HfMoGa [I4mm] | HSE06 | density of states within about 0.2 eV of the Fermi level 0.698 states/eV per atom | mean Fermi velocity 2.904 10⁵ m/s | shear modulus (Hill average) 76.37 GPa | Young's modulus (Hill average) 198.1 GPa | elastic constant C11 257.2 GPa | elastic constant C12 134.6 GPa
La3Y3Zn3AlGa2 [Imm2] | PBEsol | volume 23.9 Å³/atom
CaS2O6 [R3] | r2SCAN+D3(BJ) (remark: doubtful) | hole mass (harmonic mean over directions) 2.619 m_e
HfNbMo3 [R3m], keeping the TaNbMo3 lattice | r2SCAN | mean distance to the nearest neighbour 2.710 Å | mean distance from the Hf site to its 14 nearest neighbours 2.963 Å
hexagonal dilithium peroxide [P6_3/mmc], -0.8% biaxial strain parallel to (10-10) | r2SCAN | lattice constant c 7.520 Å | density 2.438 g/cm³ | mean distance to the nearest neighbour 1.777 Å | shortest distance from Li to its first shell of neighbours 1.943 Å | longest distance from Li to its first shell of neighbours 2.128 Å | strain normal to the (10-10) plane 0.336 %; vs experiment: unstrained LiO (P63/mmc): a = 3.142, c = 7.65 Å (experimental geometry quoted from Föppl); unstrained LiO (hexagonal, P63/mmc): density = 2.31 g/cm³ (298 K)
SrAuZn2Ge [I4mm] | r2SCAN | calculated band gap 0.00 eV
YSc3Ga2N6 [P2/m] | r2SCAN | calculated band gap 0.94 eV
Rb2TaSI5 [I4mm] | rev-vdW-DF2 | volume 39.7 Å³/atom
Pt2CuIn [Fm-3m] | r2SCAN | volume 15.5 Å³/atom
La4Ag2O [I4/mmm] | MACE-MPA-0 (machine-learned potential) | shear modulus (Hill average) 17.63 GPa | Young's modulus (Hill average) 47.66 GPa | elastic constant C11 80.12 GPa | elastic constant C12 44.05 GPa | elastic constant C13 39.77 GPa | elastic constant C33 74.61 GPa
TiTaNb2Ge2 [P4mm] | LDA | density of states within about 0.2 eV of the Fermi level 0.504 states/eV per atom
Sr2Pt3Cu [R-3m] | r2SCAN | lattice constant a 5.598 Å | lattice constant c 12.90 Å | density 11.72 g/cm³ | mean distance to the nearest neighbour 2.838 Å | mean distance from Sr to its 16 nearest neighbours 3.254 Å
W5Mo3 [P-4m2] | WC | volume 15.9 Å³/atom
SnGeSi6 [Pmm2], 1 GPa | r2SCAN | lowest optical phonon at the zone centre (negative if imaginary) 76.46 cm⁻¹
ZrPtAg [I4mm], on the lattice of TiPtAg | PBEsol (remark: without LO-TO splitting) | top optical phonon 244 cm-1
Cu3VS2Te2 [Cmm2] | MS-PBEl (remark: doubtful: it includes the strain energy of another functional's geometry) | energy of formation -0.39 eV/atom
BaAu2P4 [Fddd], -1% biaxial strain parallel to (010) | PBEsol | energy relative to the unstrained cell 0.746 meV/atom | mean in-plane stress, positive in tension -0.550 GPa
CaWS4 [I4_1/a] | r2SCAN+SOC | energy of formation -1.08 eV/atom
PbSi6C7 [R3m] | PBEsol | volume 11.3 Å³/atom
ZrCu2Ni2Ga [Imm2] | HSE06 | density of states within about 0.4 eV of the Fermi level 0.436 states/eV per atom | highest zone-centre vibration of the computed cell 358.4 cm⁻¹
LuSc2S4 [C2/m] | BEEF-vdW (remark: doubtful: it includes the strain energy of another functional's geometry) | energy of formation -2.03 eV/atom
titanite-type CaSi2O5 [C2/c] | r2SCANh | calculated band gap 6.77 eV
HgZn4S5 [I-4m2] | r2SCAN+D4 | calculated band gap 1.73 eV
HfTi3O8 [C222] | HSE06 | calculated smallest direct gap 3.810 eV